DFT results

When TiNb4CN4 (alloy, Fm-3m) is measured, the Young's modulus is 460 GPa (sound velocity).
Task: estimate the MACE-MPA-0 (machine-learned potential) result for TiNb4CN4 (P3m1).
Answer: G_Hill 119.2 GPa, modulus of elasticity (Hill average) 319.2 GPa, elastic stiffness constant C11 544.9 GPa, elastic stiffness constant C12 232.2 GPa, elastic stiffness constant C13 198.5 GPa and elastic stiffness constant C33 638.4 GPa

In the lab, Ta3N5 (Cmcm) shows a volume of 12.82 Å³/atom (diffraction).
Q: What does r2SCAN+SOC give for anosovite-type Ta₃N₅?
A: The atomic volume is 13 Å³/atom.

Task: estimate the DFT-HSE06 result for SrPt₂In₂ (#139) (remark: without LO-TO splitting).
Answer: highest optical phonon frequency at Γ 160 cm-1

Task: estimate the DFT-HSE06 result for Ca4Pd4LiZn (C2/m).
Answer: calculated energy band gap 0.0 eV

Task: estimate the r2SCAN+D3(BJ)+SOC result for AgAuGa₂Se₄ (#10).
Answer: atomic volume 29 Å³/atom

Task: estimate the revTPSS result for MgSc₃O (#221) (+3% shear, axes [110] and [001]).
Answer: N(E) within ~0.2 eV of E_F 0.542 states/eV per atom, energy relative to the unstrained structure 3.831 meV per atom and shearing stress (τ) 2.292 GPa

Task: estimate the DFT-HSE06 result for SnHf₂S₂Se₄ (#5).
Answer: calculated smallest valence-to-conduction band gap at the same k-point 1.279 eV

Q: What does DFT-PBEsol give for K₂PBr₅ (#5) (remark: doubtful)?
A: The hole effective mass m_h* harmonically averaged over directions is 1.285 m_e.

Task: estimate the DFT-PBEsol result for HfCuSn (P63mc).
Answer: lowest Γ-point phonon frequency excluding acoustic modes (imaginary reported as negative) 91.85 cm-1

Task: estimate the EAM (force field) result for PtAgCu₂ (#65) (remark: doubtful: it relaxed to a cell whose proportions differ from the given one's by over 8%).
Answer: G_Hill 44.86 GPa, modulus of elasticity (Hill average) 121.2 GPa, Poisson's ratio (Voigt–Reuss–Hill average) 0.351, polycrystalline P-wave velocity 3.853 km s⁻¹, polycrystalline shear wave velocity 1.845 km s⁻¹ and Debye temperature (elastic) 259.1 K

Task: estimate the DFT-HSE06 result for V₂Ga (#139).
Answer: lowest Γ-point phonon frequency excluding acoustic modes (imaginary reported as negative) 209.3 cm-1

Task: estimate the DFT-PBEsol result for Sr₂BiTaO₆ (#148).
Answer: formation energy -2.6 eV atom⁻¹

Q: What does vdW-DF3-opt2 give for Ti₂Sn (#194)?
A: The formation energy is -0.4 eV atom⁻¹.

Task: estimate the DFT-PBEsol result for PbSi₃Ge₄ (#160) (biaxially strained by -1.5% in the (0001) plane).
Answer: calculated energy band gap 0.0 eV

Task: estimate the DFT-HSE06 result for TiVRhGa (#216).
Answer: maximum site-projected spin moment 2.532 μ_B

Q: What does DFT-PBEsol give for SrLa₂SnO₆ (#146)?
A: The elastic stiffness constant C33 is 103.8 GPa, the elastic stiffness constant C44 is 46.55 GPa, the Poisson's ratio (Voigt–Reuss–Hill average) is 0.315, the polycrystalline P-wave velocity is 5.134 km s⁻¹, the polycrystalline shear wave velocity is 2.668 km s⁻¹ and the Debye temperature (elastic) is 356.2 K.

Task: estimate the N12 result for Ga₃Bi₃Te₄Se₂ (#2).
Answer: formation energy -0.2 eV atom⁻¹

Q: What does DFT-PBEsol give for BeHgCdS₃ (#44)?
A: The bulk modulus is 70 GPa.

Q: What does N12 give for Cs2NaLuCl6 double perovskite (Fm-3m)?
A: The calculated energy band gap is 5.7 eV.

Q: What does DFT-r2SCAN give for AgSnF₆ (#2) ((001) in-plane biaxial strain of +3%, no out-of-plane cell relaxation)?
A: The N(E) within ~0.2 eV of E_F is 0.590 states/eV per atom, the energy relative to the unstrained structure is 2.287 meV per atom and the mean in-plane stress σ_∥ (positive = tensile) is 0.766 GPa.

Task: estimate the DFT-PBEsol result for SrY₂F₈ (#12) (-1.5% [001] uniaxial strain, lateral dimensions fixed).
Answer: energy relative to the unstrained structure 1.486 meV per atom and uniaxial tensile stress (negative in compression) -2.478 GPa

Task: estimate the DFT-r2SCAN result for ordered K₀.₆Li₀.₄I (#44).
Answer: calculated energy band gap 4.4 eV

Q: What does DFT-r2SCAN give for Hf2CO (I41/amd)?
A: The bulk resistivity at room temperature is 22 uOhm cm.

Task: estimate the DFT-PBEsol result for KAgO2 (C2/c) (+0.5% biaxial strain in the (001) plane).
Answer: energy relative to the unstrained structure 0.142 meV per atom and mean in-plane stress σ_∥ (positive = tensile) 0.233 GPa

Task: estimate the DFT-PBEsol result for PtAg₃ (#12) (remark: without LO-TO splitting).
Answer: highest optical phonon frequency at Γ 192 cm-1

Q: What does DFT-r2SCAN give for HfZrCN (#123)?
A: The atomic volume is 12 Å³/atom.

Task: estimate the PET-MAD-S 1.6 (machine-learned potential) result for YWN3 (Pm).
Answer: G_Hill 52.81 GPa, modulus of elasticity (Hill average) 137.9 GPa, Poisson's ratio (Voigt–Reuss–Hill average) 0.305, polycrystalline P-wave velocity 5.259 km s⁻¹, polycrystalline shear wave velocity 2.783 km s⁻¹ and Debye temperature (elastic) 372.8 K

Task: estimate the GAM result for ScCo₃C (#221).
Answer: atomic volume 11 Å³/atom

Task: estimate the SevenNet-l3i5 (machine-learned potential) result for MgGa₂O₃Se (#1).
Answer: lowest Γ-point phonon frequency excluding acoustic modes (imaginary reported as negative) 114.3 cm-1

When SiBr4 (P21/c) is measured, the volume is 33.91 Å³/atom (147 K, diffraction).
Task: estimate the r2SCAN+D3(BJ) result for SiBr₄ (#121).
Answer: atomic volume 34 Å³/atom

Q: What does DFT-HSE06 give for Ba₂Ag₂SeTeH₂ (#99) (constrained to the Ba₂Ag₂SeTeF₂ lattice)?
A: The average nearest-neighbor distance is 2.753 Å and the avg. NN distance at the H site (4 neighbors) is 2.683 Å.

Q: What does rev-vdW-DF2 give for TiPtS₂Se₂ (#8)?
A: The formation energy is -0.8 eV atom⁻¹.